Computed values

| Compound | Symmetry | experiment | Functional | Result |
|---|---|---|---|---|
| Na2Ni3O5 | P-1 | - | r2SCAN+U | volumetric mass density 5.24 g/cm³; energy relative to the most stable decomposition products 11 meV per atom |
| Sr5Nb4O15 | P-3c1 | optical gap = 4.04 eV (at an unstated temperature, from the onset of diffuse reflectance, on a powder); Sr5Nb4O15 (phase not stated): density = 5.49 g/cm³ (from XRD lattice parameters) | r2SCANh | calculated Eg (direct) 4.29 eV; calculated SOC-corrected band gap 4.25 eV; volumetric mass density 5.49 g/cm³; energy relative to the most stable decomposition products -19 meV per atom |